Simulation summary

compound; space group; method; remark; result; lab value
Fe7Ga(PO4)8; P1; r2SCAN+U; the magnetic order is undecided; "maximum local moment m_max 3.86 μ_B; volume magnetization μ0M 0.08 T; energetic preference for ferromagnetism over the lowest-lying alternative ordering -14 meV per magnetic atom"; -
Ag16Cu8PtP7Se32; P1; r2SCAN; -; "maximum local moment m_max 0.15 μ_B; volume magnetization μ0M 0.00 T; energetic preference for ferromagnetism over the lowest-lying alternative ordering -6 meV per magnetic atom"; -
NiIn15Te8S16; Cm; HSEsol; the magnetic order is undecided; "maximum local moment m_max 1.54 μ_B; volume magnetization μ0M 0.00 T; energetic preference for ferromagnetism over the lowest-lying alternative ordering -1 meV per magnetic atom"; -
Y2Co2Ge2C; C2/m; r2SCAN; -; "maximum local moment m_max 0.71 μ_B; volume magnetization μ0M 0.00 T; magnitude of the spin polarization at the Fermi level 0.00 %; energetic preference for ferromagnetism over the lowest-lying alternative ordering -19 meV per magnetic atom"; -
SrMn4O8; P21/c; r2SCAN; the magnetic order is undecided; "maximum local moment m_max 3.17 μ_B; volume magnetization μ0M 0.23 T; energetic preference for ferromagnetism over the lowest-lying alternative ordering -33 meV per magnetic atom"; -
Fe13Co2; C2/m; r2SCAN; -; "maximum local moment m_max 2.86 μ_B; volume magnetization μ0M 2.54 T; magnitude of the spin polarization at the Fermi level 63 %; energetic preference for ferromagnetism over the lowest-lying alternative ordering 106 meV per magnetic atom"; -
NbCo6Al5; Cmmm; r2SCAN; -; "maximum local moment m_max 0.91 μ_B; volume magnetization μ0M 0.00 T; magnitude of the spin polarization at the Fermi level 0.00 %; energetic preference for ferromagnetism over the lowest-lying alternative ordering -13 meV per magnetic atom"; -
Ca16Sn15AsO48; P-1; r2SCANh; the magnetic order is undecided; "maximum local moment m_max 0.18 μ_B; volume magnetization μ0M 0.01 T"; -
Ba7YbW16O48; Cm; r2SCAN+U; -; "maximum local moment m_max 0.29 μ_B; volume magnetization μ0M 0.00 T; energetic preference for ferromagnetism over the lowest-lying alternative ordering 13 meV per magnetic atom"; -
Zn16Ge8Si7BN32; P1; r2SCANh; the magnetic order is undecided; "maximum local moment m_max 0.29 μ_B; volume magnetization μ0M 0.02 T"; -
Sr7RhRu8F48; P1; r2SCANh; the magnetic order is undecided; "maximum local moment m_max 2.24 μ_B; volume magnetization μ0M 0.10 T; energetic preference for ferromagnetism over the lowest-lying alternative ordering -1 meV per magnetic atom"; -
YFe3; R-3m; r2SCAN; -; "maximum local moment m_max 2.69 μ_B; volume magnetization μ0M 1.20 T; magnitude of the spin polarization at the Fermi level 47 %; energetic preference for ferromagnetism over the lowest-lying alternative ordering 92 meV per magnetic atom"; ordered moment 1.77 μB (polycrystal, for Fe, 2 K, mean over Fe sites), net moment 1.22 μB/atom (at a low temperature)
Hg8Cd7TiTe8S8; P1; r2SCAN+rVV10; the magnetic order is undecided; "maximum local moment m_max 1.36 μ_B; volume magnetization μ0M 0.02 T; energetic preference for ferromagnetism over the lowest-lying alternative ordering 1 meV per magnetic atom"; -
La3FeBr3; P21/m; r2SCAN+rVV10; -; "maximum local moment m_max 0.80 μ_B; volume magnetization μ0M 0.00 T; energetic preference for ferromagnetism over the lowest-lying alternative ordering -45 meV per magnetic atom"; -
LaVGe3; P63/mmc; r2SCAN; -; "maximum local moment m_max 1.59 μ_B; volume magnetization μ0M 0.00 T; magnitude of the spin polarization at the Fermi level 0.00 %; energetic preference for ferromagnetism over the lowest-lying alternative ordering -140 meV per magnetic atom"; -
UTi4N4; I4/m; r2SCAN; -; "maximum local moment m_max 1.50 μ_B; volume magnetization μ0M 0.00 T; magnitude of the spin polarization at the Fermi level 0.00 %; energetic preference for ferromagnetism over the lowest-lying alternative ordering -16 meV per magnetic atom"; -
Ni5ZrO4(BO3)2; Pmc21; r2SCAN+U; the magnetic order is undecided; "maximum local moment m_max 1.67 μ_B; volume magnetization μ0M 0.13 T; energetic preference for ferromagnetism over the lowest-lying alternative ordering -18 meV per magnetic atom"; -
Hf12Sn3IrO32; C2; r2SCAN; the magnetic order is undecided; "maximum local moment m_max 0.49 μ_B; volume magnetization μ0M 0.02 T; energetic preference for ferromagnetism over the lowest-lying alternative ordering 0.0 meV per magnetic atom"; -
Ce3Au6Sn5; Pmmn; r2SCAN+rVV10; the magnetic order is undecided; "maximum local moment m_max 1.06 μ_B; volume magnetization μ0M 0.04 T; magnitude of the spin polarization at the Fermi level 3 %; energetic preference for ferromagnetism over the lowest-lying alternative ordering -7 meV per magnetic atom"; -
Bi2Mn2O7; I-42d; r2SCAN; -; "maximum local moment m_max 2.49 μ_B; volume magnetization μ0M 0.00 T; energetic preference for ferromagnetism over the lowest-lying alternative ordering -22.1 meV per magnetic atom"; -
Ba2US6; P42/nmc; r2SCAN; the magnetic order is undecided; "maximum local moment m_max 1.88 μ_B; volume magnetization μ0M 0.10 T; energetic preference for ferromagnetism over the lowest-lying alternative ordering 0.0 meV per magnetic atom"; -
Sr7Mn4GaSb4O24; P1; HSE06; -; "maximum local moment m_max 3.97 μ_B; volume magnetization μ0M 0.02 T; energetic preference for ferromagnetism over the lowest-lying alternative ordering -2 meV per magnetic atom"; -
B2 FeCo; -; r2SCAN; -; "maximum local moment m_max 3.09 μ_B; volume magnetization μ0M 2.46 T; magnitude of the spin polarization at the Fermi level 18 %; energetic preference for ferromagnetism over the lowest-lying alternative ordering 339 meV per magnetic atom"; ordered moment 3 μB (CuZn type, for Fe, ordered state), saturation magnetisation 2.433 T (wairauite)
Bi8In4Nb3TcO28; P1; r2SCAN; the magnetic order is undecided; "maximum local moment m_max 0.94 μ_B; volume magnetization μ0M 0.04 T; energetic preference for ferromagnetism over the lowest-lying alternative ordering 0.0 meV per magnetic atom"; -